formula & space group & case & method & remark & result & measured \\
\hline
alpha-nickel sulphide & P63/mmc & (11-20) surface plane, 5.1 Å film & LDA & - & density of states within about 0.4 eV of the Fermi energy 0.766 states/eV per atom & - \\
MnBi2Se2Te2 & P1 & neutral tellurium interstitial, 28-atom cell & LDA & - & theoretical largest Eg near the Fermi energy 0.226 eV; theoretical occupied-unoccupied gap 0.226 eV & - \\
WC-type niobium(III) nitride & - & (11-20) surface plane, 5.9 Å film & RPBE & - & workfunction 3.9 eV & NbN (phase not stated): work function 3.92 eV \\
ordered InSe0.5S0.5 & P63mc & two-dimensional crystal, 1 layer & HSE06@PBE & doubtful & ionisation energy 6.6 eV & - \\
niobium(II) sulfide & P-6m2 & (11-20) surface plane, 8.2 Å film & WC & - & workfunction 4.1 eV & - \\
Mg4GeSiO8 & Ima2 & sodium substitutional on magnesium (site 1 of 4), 1 in 8 & MACE-MPA-0 (machine-learned potential) & - & substitutional energy 3.5 eV & - \\
WMoO6 & Pm & sheet, 2 layers & LDA & doubtful & E_vac − E_CBM 7.3 eV & - \\
rock-salt yttrium(III) phosphide & - & - & SevenNet-0 (machine-learned potential) & - & atomic volume 23 Å^3/atom & volume 22.69 Å³/atom (diffraction) \\
L12 FeNi3 & Pm-3m & - & rev-vdW-DF2 & - & magnetic moment per atom 1.2 Bohr magnetons per atom & saturation moment per atom 1.2 μB (Cu3Au type, ordered, approximate) \\
Fe2Co3Ni3 & P4mm & - & PBE & - & density of states within about 0.4 eV of the Fermi energy 0.860 states/eV per atom; spin polarisation of the electronic states near the Fermi level -49.52 %; largest on-site spin moment 2.682 μ_B & - \\
Zn6Te5Se & P-4m2 & - & PET-OMAD-S (machine-learned potential) & - & C44 31.38 GPa; maximum phonon frequency at Γ (simulation cell) 211.2 cm⁻¹ & - \\
L12 Ag3In & - & neutral vacant indium site, 32-atom cell, Ag-rich & PBE+D3(BJ) & doubtful: it includes the strain energy of another functional's geometry & formation energy E_f 1.1 eV & - \\
indium monophosphide & - & (110) surface plane, 10.5 Å film & LDA & - & ionisation energy 5.4 eV & ionisation energy 5.69 eV ((110) face, photoelectric threshold) \\
Sr2MgB2O6 & C2/m & (100) surface plane, 12.0 Å film & HSE06@PBE & - & E_vac − E_CBM 0.9 eV & - \\
Ga2AlAs3 & Imm2 & - & HSE06@PBE & - & theoretical electronic band gap 1.3 eV & - \\
MgSn5O6 & Pmm2 & two-dimensional crystal, 1 layer & SevenNet-l3i5+D3(BJ) (machine-learned potential) & doubtful: it relaxed to a cell whose proportions differ from the given one's by over 8% & formation energy -1.4 eV atom⁻¹ & - \\
Cd2Hg2S3Se & P3m1 & (11-20) surface, 10.7 Å film & PBE & - & ionisation energy 5.6 eV & - \\
GeIn2Te4 & R-3m & - & PET-OMat-S (machine-learned potential) & doubtful: it includes the strain energy of another functional's geometry & formation energy -0.2 eV atom⁻¹ & - \\
3C-carborundum & F-43m & (110) surface plane, 6.2 Å film, hydrogen-capped & PBE & - & ionisation energy 5.2 eV & - \\
Sc2CSe & R3m & neutral vacant scandium site (7-fold site), 28-atom cell, from the pure elements & PBE & - & formation energy E_f 5.1 eV & - \\
ZrTi3O8 & Cmmm & (100) surface, 9.9 Å film & r2SCAN+rVV10 & - & surface energy 1.2 J m-2 & - \\
ordered AlAs0.25P0.75 & P-43m & - & LAK & - & harmonic mean of the directional hole effective masses 0.357 m_0; maximum phonon frequency at Γ (simulation cell) 435.1 cm⁻¹; mixing energy relative to AlAs and AlP in the F-43m structure 7.805 meV/atom & - \\
ordered InAs0.5Sb0.5 & Pmn21 & (100) surface plane, 4.5 Å film & PBE+D3(BJ) & - & ionisation energy 4.9 eV & - \\
Pb2SnSe3 & P-1 & - & LDA & - & lattice parameter along the a axis 4.227 Å; unit-cell edge length b 7.329 Å; c-axis lattice parameter 11.18 Å & - \\